| formula | space group | case | method | remark | volume [Å³ per atom] | experimental value |
|---|---|---|---|---|---|---|
| CaAgZn2 | R-3m | - | PBEsol | - | 20.5 | - |
| TiO2 | I4/mmm | - | MACE-MPA-0 (machine-learned potential) | - | 25.8 | TiO2 (P42/mnm): volume 10.40 Å³/atom (diffraction) |
| Al2In3Sb2As3 | R3m, #160 | +1% strain applied along the [1-100] axis | r²SCAN+D3(BJ)-ATM | - | 28.6 | - |
| Sc6As3TeSe2 | C2/m, #12 | - | PET-MAD-S 1.6 (machine-learned potential) | - | 21.3 | - |
| L12 Ni3Cr | - | - | MACE-MPA-0 (machine-learned potential) | - | 11.3 | - |
| MgCaGe3 | Pmn21, #31 | - | LDA | - | 23.8 | - |
| Cd2KCsSPo2 | Cm, #8 | under biaxial strain of +1.2% in the (001) plane | rev-vdW-DF2 | - | 38.0 | - |
| CsRbLi4Cl6 | C2/m | - | r²SCAN0+SOC | - | 23.6 | - |
| GeSiO4 | P2221, #17 | - | HSE12 | - | 15.8 | - |
| strontium hexafluorogermanate | Fm-3m, #225 | under biaxial strain of -2.4% in the (111) plane | SevenNet-0 (machine-learned potential) | - | 18.8 | - |
| Sn2Pd2La | C2/m, #12 | - | r2SCAN | - | 23.1 | - |
| La3Au3Bi2SbH3 | R3 | - | PBEsol | - | 20.9 | - |
| L10 PtCo | P4/mmm, #123 | - | HSE06 | doubtful: the cell isn't fully relaxed | 14.2 | volume 13.34 Å³/atom (diffraction) |
| Bi2InSe4Cl | C2/m | - | PET-MAD-S 1.6 (machine-learned potential) | doubtful: it relaxed to a cell whose proportions differ from the given one's by over 8% | 27.5 | - |
| Pd4Nb | I4/m, #87 | - | r2SCAN | - | 15.2 | - |
| ZrRu3Si2 | P-3m1, #164 | - | SCAN+rVV10 | - | 13.7 | - |